DFT results

formula; symmetry; measured; theory; calculated E_gap [eV]
Sr2MnGe2O7; P-421m; band gap 3.5 eV (powder, diffuse reflectance); r2SCAN+U; 2.49
Na2 S2 Zn1; Ibam; -; HSE06; 3.49
ordered Sn0.75Ge0.25O2; Immm; -; r2SCAN; 1.77
Cu1 Ga1 Mn1 S3; Cm; -; r2SCAN; 1.21
Ga2 Si1 Te1; I-42d; -; HSEsol; 1.33
Gd1 O4 V2; Pnma; -; r2SCAN; 0.18
O8 Sb3 Ta1; Pc; -; HSE06; 3.49
β-Sr2SiO4; -; -; DD-RSH-CAM with spin-orbit coupling; 8.31
zinc-blende BeSe; F-43m; band gap 4.2 eV; DD-r2SCANH with spin-orbit coupling; 3.93
forsterite (Mg2SiO4); Pnma; band gap 7.8 eV (forsterite); r2SCAN+U; 5.66
Ag1 In1 Se3 Zn1; Cm; -; HSE06; 0.92
O4 Pb2 Sn1; P42/mbc; -; HSE06; 3.26
Mg1 Nb2 O6; Pnma; Mg1 Nb2 O6 (Pbcn): optical gap 4.2 eV (single crystal, 15 K, optical absorption edge); HSE06; 4.61
AlB2-type CaGa2; P6/mmm; -; r2SCAN; 0.00
ordered MgSe0.5S0.5; P-4m2; -; G0W0 with spin-orbit coupling; 4.78
pyrite-type MgSe2; Pa-3; -; r2SCAN; 2.08
Cu1 Hg1 S2; I-42d; -; HSE06; 0.00
Mo2 N7 Sr5; P-1; -; HSE06; 2.12
F4 K2 Pd1; C2/m; -; HSE06; 4.26
gamma-In2Se3; -; band gap 1.81 eV (γ); G0W0 with spin-orbit coupling; 2.17
La1 O9 V3; P21/m; -; DD-r2SCANH with spin-orbit coupling; 5.03
Cr1 N2; P63/mmc; -; DD-r2SCANH; 0.85
YInS3; P21/m; -; DD-r2SCANH with spin-orbit coupling; 3.58
Ag4 Zr3; I4/mmm; -; r2SCAN; 0.00
Bi1 Sb2 Te3; P-3m1; -; HSE06; 0.00
Ag2SbSe3; Pnma; -; r2SCAN+rVV10; 0.00
Ag2GeTe2Se; Cmc21; -; r2SCAN; 0.17
Cu1 Se4 Tl1 Y2; Cmcm; -; HSE06; 1.59
In2 Ir5 Sn5; I4mm; -; r2SCAN; 0.00
inverse perovskite La3InN; -; -; r2SCAN; 0.00
Bi2 Ca1 Te4; R-3m; -; HSE06; 1.57
Al1 Ga1 Hg1 Se4; I-4; -; HSE06+D3; 2.15